Calculated properties

BaAgPS<sub>4</sub> in I-4 was studied in GGA-PBEsol (remark: doubtful: it relaxed to a cell whose proportions differ from the given one's by over 8%), where its lowest optical phonon at the zone centre (negative if imaginary) equals -43.97 cm⁻¹, its onset of strong absorption (10 per μm) equals 3.117 eV, its reflectance at 589 nm equals 21.34 %, its refractive index at 589 nm equals 2.717, its extinction coefficient at 589 nm equals 0.017 and its refractive index at 193 nm equals 1.893. Within evGW@r2SCAN, Ca<sub>3</sub>SiO in Imma (+2% axial strain in the [100] direction) is found to have a computed smallest direct gap of 0.894 eV. Experiment gives unstrained Ca3SiO (Imma) a band gap of 0.87 eV (powder, diffuse reflectance).